Computed values

At the Stillinger-Weber (force field) level, trigonal ordered Cd0.5Hg0.5S0.5Se0.5 (P3m1) shows a volume of 26 Å³ per atom. According to PBEsol, monoclinic CoPdNi2Si8 (Cm) (biaxial ε∥ = +1.6%, (010) plane) has a volume of 14 Å³ per atom. According to MACE-MPA-0 (machine-learned potential), monoclinic ordered Li4Sr0.5Ca0.5B2O6 (P2/m) has a volume of 11 Å³ per atom. Experimentally, BaZrO3 (Pm-3m) has a volume of 14.73 Å³/atom (diffraction). According to PBE, cubic BaZrO3 (Pm-3m) has a volume of 15 Å³ per atom.